Computed values

Calculations on the neutral point defect S$_{\mathrm{Se}}$ (site 3 of 3) in ordered WS$_{1.25}$Se$_{0.75}$ [#1] (cell size N$_{atoms}$ = 24) with PBE+D3(BJ) yield a calculated widest gap in the density of states around E$_F$ of 0.878 eV and a calculated ε(lowest unoccupied) − ε(highest occupied) of 0.878 eV.
Calculations on a two-dimensional structure of SbAsO$_4$ with DFT (PBEsol) yield an ionisation energy of 6.74 eV.
With DFT-LDA, we obtain for the (11-20) surface of PbSnSTe [R3m] (4.3 Å film) an ionisation energy of 4.90 eV.
With DFT (PBEsol), we obtain for CoAgSb$_2$ [#164] a density of states within about 0.2 eV of the Fermi energy of 0.663 states/eV per atom and an avg. Fermi velocity v$_F$ of 4.564 10⁵ m/s.
Calculations on Ga$_6$PAs$_2$Sb$_3$ [#6] with DFT (PBEsol) yield a calculated band gap of 0.00 eV.
Calculations on zinc-blende ZnSe [F-43m] with PBE0@PBE yield a calculated band gap of 2.92 eV. When ZnSe (F-43m) is measured, the band gap is 2.7 eV (zincblende, 298 K).
With r2SCAN meta-GGA, we obtain for a (11$\bar{2}$0)-oriented NbSiC$_2$ surface [#160] (film thickness 9.6 Å) a density of states within about 0.2 eV of the Fermi energy of 0.282 states/eV per atom.
Calculations on the (100) surface of FeNiB2 [Pmn21] (4.6 Å film) with RPBE (remark: doubtful) yield a vacuum work function of 4.78 eV.
Calculations on FeB-type TiSi [Pnma] with AM05 yield a density of states within about 0.4 eV of the Fermi energy of 0.400 states/eV per atom.
Calculations on a sheet of SnBiSbSe4 with SCAN yield an EA of 4.98 eV.
Calculations on the (110) surface of BNbO4 [I41/amd] (8.8 Å film) with DFT (PBEsol) yield a specific surface energy of 1.47 J/m^2.
Calculations on a sheet of SnPtS4 [C2/m] (2 layers) with rev-vdW-DF2 yield an EA of 5.23 eV.
Calculations on TaNbO$_5$ [#11] with HSE06@PBE yield a calculated E$_g$^dir of 4.691 eV.
Calculations on ordered RbAuI$_{1.5}$Cl$_{1.5}$ [#1] with r2SCAN meta-GGA yield a cell volume per atom of 36.1 Å³/atom.
With HSE06 hybrid DFT, we obtain for B20 RuSi (remark: doubtful: the step to a band edge, which was taken from another method's bands, may not hold here) a calculated E$_g$^dir of 0.815 eV. When it is measured, the band gap is 0.31 eV (activated resistivity).
With SevenNet-0+D3(BJ) (machine-learned potential), we obtain for a two-dimensional structure of BiSb$_3$S$_3$Te$_3$ [#8] (2-layer) a cleaving energy of 0.43 J/m^2.